DFT results

According to r2SCAN, ZrTaNb4Mn9Sn5 in I-4 has a formation energy of -0.1 eV per atom.

According to r2SCAN+rVV10, niobium phosphide in #187 (spin polarisation off) has a formation energy of -1.1 eV per atom.

At the r2SCAN+U level, iron(III) vanadate in #113 shows a formation energy of -2.0 eV per atom. In the lab, FeVO4 (P-1) shows a formation enthalpy of -277.72 kcal/mol (298 K).

According to r2SCAN+rVV10, Cu2 P2 Pt1 in #29 has a formation energy of -0.4 eV per atom.

At the r2SCAN+rVV10 level, AuTaWTe5 in P-1 shows a formation energy of -0.2 eV per atom.

According to r2SCAN+U, Ge1 Ni1 O5 Pt1 in #147 has a formation energy of -1.2 eV per atom.

According to r2SCAN+U, vanadium trioxide in #33 has a formation energy of -2.5 eV per atom. As measured, V2O3 (R-3c) has a formation enthalpy of -1219 kJ/mol, or -2.526 eV/atom (298 K, Kubaschewski thermochemical tables).

According to r2SCAN, Ge5 Ti1 in #11 has a formation energy of -0.1 eV per atom.

At the r2SCAN+U level, F5 Ir1 Ti1 in #83 shows a formation energy of -2.7 eV per atom.

At the r2SCAN level, K2 Po4 Rb2 Zr1 in #129 shows a formation energy of -0.9 eV per atom.

According to r2SCAN, CaCO3 in Pnma has a formation energy of -2.2 eV per atom. Measurements on it find a formation enthalpy of -1207.8 kJ/mol, or -2.5036 eV/atom (aragonite, 298.15 K).

According to r2SCAN, monoclinic BaBiO3 in C2/m has a formation energy of -2.0 eV per atom.

At the r2SCAN level, Ge5 Pt4 in #31 shows a formation energy of -0.4 eV per atom.

At the r2SCAN level, Ba2NiGe2P5 in C2/m shows a formation energy of -0.6 eV per atom.

At the r2SCAN+rVV10 level, In1 Pt2 Sc1 Te5 in #2 shows a formation energy of -0.6 eV per atom.

According to r2SCAN, Sr2Nb2O5 in P-1 has a formation energy of -2.8 eV per atom.

At the r2SCAN+U level, F5 Pd1 V1 in #136 shows a formation energy of -2.4 eV per atom.

According to r2SCAN, O3 Tl2 Zr1 in #11 (spin polarisation off) has a formation energy of -2.2 eV per atom.

At the r2SCAN level, Ba1 Mo1 Se6 Sr2 in #29 shows a formation energy of -1.6 eV per atom.

According to r2SCAN+rVV10, F5 P1 Zn4 in #4 has a formation energy of -2.0 eV per atom.

According to r2SCAN, Bi1 Fe1 Mn1 O5 Sr1 in #129 has a formation energy of -1.9 eV per atom.

According to r2SCAN, Li1 Mn1 Pd2 in #187 has a formation energy of -0.3 eV per atom.

At the r2SCAN level, Al1 N5 Zr3 in #12 shows a formation energy of -1.7 eV per atom.

At the r2SCAN+rVV10 level, C1 Mg2 N4 Ti1 in #166 shows a formation energy of -1.1 eV per atom.